Simulation summary

1. Nb5Ga3 (space group I4/mcm), no spin: DFT (r2SCAN) calculated density 8.27 g/cc, cohesion energy 5.49 eV/atom, Fermi-level density of states 0.558 per eV per atom
2. CaCu6As4 (space group I4/mmm, No. 139): DFT (r2SCAN) calculated density 6.70 g/cc, E_hull (compound itself excluded from the hull) 17 meV/atom, cohesion energy 3.61 eV/atom, Fermi-level density of states 0.30 per eV per atom
3. InV3O8 (space group P1): r2SCAN+U net spin moment 0.2 μ_B/atom
4. Zr6CoAl2 (space group P-62m): DFT (r2SCAN) calculated density 6.04 g/cc, E_hull (compound itself excluded from the hull) 9 meV/atom, cohesion energy 5.45 eV/atom, Fermi-level density of states 1.00 per eV per atom; vs measured: density = 6.08 g/cm³ (β1-K2UF6 type, X-ray density, X-ray powder diffraction)
5. (0001) Th2Zn17-type Sm2Fe15Al2 surface: DFT (r2SCAN) specific surface energy 1.9 J/m2
6. Ba8SrB6N12 (space group Pm-3m, No. 221): diffusion Monte Carlo on cohesion (with LDA's fixed nodes, against r2SCAN) DMC correction to E_coh -0.11 eV/atom
7. Pd5Se8 (space group F-43m, No. 216): DFT (r2SCAN) net spin moment 0.0 μ_B/atom
8. Ni5Ir (space group C2/m, No. 12): PBEsol+DMFT at 600 K with a fixed double counting, paramagnetic PM-state E_gap (DMFT) 0.0 eV, correlation-induced mass enhancement calculated with DMFT 1.60, DMFT-calculated electronic heat capacity coefficient per f.u. 42.9 mJ/(mol K²), max. local √⟨m_z²⟩ (DMFT) 1.06 μB, maximum persistent local moment μ_loc (one Cartesian component, paramagnetic DMFT) 0.25 μB
9. Sc2Zr2Co2In5 (space group P2/m): DFT (r2SCAN) largest site-resolved magnetic moment 1.07 μB, μ_0M_s 0.00 T, absolute value of the spin polarization at EF 0.00 %, energy change from FM to the most stable non-FM ordering -23 meV per magnetic atom
10. cesium cadmium bromide (space group P6_3/mmc, No. 194): r2SCAN+U volume per atom 35 Å³ per atom; vs measured: CsCdBr3 (P63mc): volume = 34.87 Å³/atom (293 K, diffraction)
11. double perovskite Ba2InSbO6: AFQMC on cohesion (against r2SCAN) AFQMC correction to the cohesive energy 0.00 eV/atom
12. BaCdS2 (space group Pnma): r2SCAN+rVV10 calculated density 4.95 g/cc, E_hull (compound itself excluded from the hull) 13 meV/atom, cohesion energy 4.05 eV/atom
13. Fe5Ga2Si (space group C2/m): DFT (r2SCAN) formation enthalpy -0.1 eV/atom
14. potassium hexafluorogallate (space group Fm-3m, No. 225): AFQMC on cohesion (against r2SCAN) AFQMC correction to the cohesive energy 0.00 eV/atom
15. Na6OTe2 (space group P-3m1, No. 164): r2SCAN+rVV10 calculated density 3.31 g/cc, E_hull (compound itself excluded from the hull) 13 meV/atom, cohesion energy 2.81 eV/atom
16. TbMnO4 (space group I4_1/amd, No. 141): derived from the RPA on the spins' coupling (on r2SCAN+U's orbitals) EFM − E_AFM for the lowest antiparallel configuration (RPA) 11 meV per magnetic atom